{"compound": "FeSi-type ruthenium monosilicide", "system": "-0.75% (001) biaxial strain", "expt.": "unstrained RuSi (P213): band gap = 0.26 eV (electrical transport)", "method": "GGA-PBEsol", "calculated minimum direct energy gap [eV]": 0.307}
{"compound": "CdHgZn6S8", "space_group": "P3m1", "system": "+2.25% shear strain between [11-20] and [1-100]", "method": "GGA-PBEsol", "calculated minimum direct energy gap [eV]": 0.784}
{"compound": "Ga2AlPAs2", "space_group": "I-4m2", "system": "+3% (001) biaxial strain", "method": "HSE06@PBE", "calculated minimum direct energy gap [eV]": 1.344}
{"compound": "Ge2Si", "space_group": "I-4m2", "system": "-1% biaxial strain in the (001) plane", "method": "GGA-PBEsol", "calculated minimum direct energy gap [eV]": 0.484}
{"compound": "HfZrTi2S8", "space_group": "Cmm2", "method": "r²SCAN", "calculated minimum direct energy gap [eV]": 0.391}
{"compound": "moissanite-6H (silicon carbide)", "system": "initial symmetry P63mc", "expt.": "SiC (3C, F-43m): smallest direct gap = 5.8 eV (X5v-X1c critical point transition, assigned with band calculation, reflectivity)", "method": "GGA-PBE", "calculated minimum direct energy gap [eV]": 3.148}
{"compound": "Ga2B3As5", "space_group": "R3m", "method": "HSE", "calculated minimum direct energy gap [eV]": 1.175}
{"compound": "KAuS", "space_group": "Cmcm", "method": "PBEsol0", "calculated minimum direct energy gap [eV]": 3.535}
{"compound": "wurtzite ZnS", "space_group": "P63mc", "expt.": "band gap = 3.91 eV (2H, 2 K, gap at Gamma)", "method": "DFT-LDA", "calculated minimum direct energy gap [eV]": 2.024}
{"compound": "AlGa2P3O12", "space_group": "C2", "system": "+2% [010] uniaxial strain", "method": "HSE06@PBE", "calculated minimum direct energy gap [eV]": 6.633}
{"compound": "GST124", "system": "2D form, under an in-plane biaxial strain of +1%", "method": "rSCAN", "calculated minimum direct energy gap [eV]": 0.570}
{"compound": "chalcopyrite zinc silicon arsenide", "space_group": "I-42d", "expt.": "smallest direct gap = 2.13 eV (chalcopyrite, 300 K, A transition, pseudodirect material)", "method": "HSE", "calculated minimum direct energy gap [eV]": 1.793}
{"compound": "magnesia", "expt.": "band gap = 7.8 eV", "method": "PBE0@PBE", "calculated minimum direct energy gap [eV]": 7.319}
{"compound": "ordered LiCl0.75Br0.25", "space_group": "C2/m", "system": "+1.2% (010) biaxial strain", "method": "GGA-PBE", "calculated minimum direct energy gap [eV]": 5.332}
{"compound": "SrCaTi2O6", "space_group": "P4/mmm", "method": "PBE+U", "calculated minimum direct energy gap [eV]": 2.524}
{"compound": "NaAgH2O2", "space_group": "Pma2", "method": "vdW-DF-cx", "calculated minimum direct energy gap [eV]": 1.392}